Computed values

compound; space group; system; method; incompressibility [GPa]; experimental value
rocksalt MgS; Fm-3m, #225; [110] axis strained uniaxially by +1.5%; DFT-PBEsol; 76; unstrained MgS (Fm-3m): bulk modulus = 78.9 GPa
tetragonal HfSiC2; P-4m2, #115; -; DFT-PBEsol; 176; -
Pd2AuAgSn; P3m1; -; PET-MAD-S 1.6 (machine-learned potential); 108; -
trigonal CuNiAl3; P3m1, #156; -; DFT-PBEsol; 130; -
hexagonal GaBNAs; P-6m2, #187; +1% (0001) biaxial strain; PBE+D3(BJ); 67; -
rhombohedral WMoC; R3m, #160; -; PET-OMat-S (machine-learned potential); 281; -
cubic Nb4Fe4SbAs3; P-43m, #215; -; DFT-PBEsol; 201; -
trigonal SrGaSnH; P3m1, #156; [0001] axis strained uniaxially by +4.5%; DFT-PBEsol; 40; -
cubic MgAgBi; F-43m, #216; -; DFT-PBEsol; 60; -
B2 RhAl; Pm-3m, #221; -; DFT-PBEsol; 213; -
cubic ordered Sr0.75Ca0.25; Pm-3m, #221; -; DFT-PBEsol; 13; -
cubic CsAu; Pm-3m, #221; -; DFT (LDA); 21; -
cubic Rb2Te; -; -; PET-OMAD-S (machine-learned potential); 12; -
trigonal GaAl2P3; P3m1, #156; -; PET-OMAD-S (machine-learned potential); 81; -
rhombohedral KLaTe2; R-3m, #166; -; DFT-PBEsol; 27; -
tetragonal TiAlN2; P-4m2, #115; -; DFT-PBEsol; 200; -
zinc-blende InP; F-43m; at 6 GPa; PET-OMAD-S (machine-learned potential); 92; InP (F-43m) at ambient pressure: bulk modulus = 71 GPa (from measured elastic constants)
HfWTiC3; P3m1; -; PET-OMAD-S (machine-learned potential); 276; -
tetragonal Mg2NiAgSb2; P-4m2, #115; -; DFT-PBEsol; 78; -
GaBPSb; P3m1; -3% uniaxial strain along [0001]; DFT-PBEsol; 102; -
LiMgAgSn; F-43m; -; PET-OMAD-S (machine-learned potential); 56; -
trigonal Ti2PtAl; P3m1, #156; -; PET-MAD-S 1.6 (machine-learned potential); 129; -
tetragonal LiZnSb; P4/nmm, #129; -; SevenNet-0 (machine-learned potential); 34; -
hexagonal ZrMoC2; P-6m2, #187; -; PET-OMAD-S (machine-learned potential); 271; -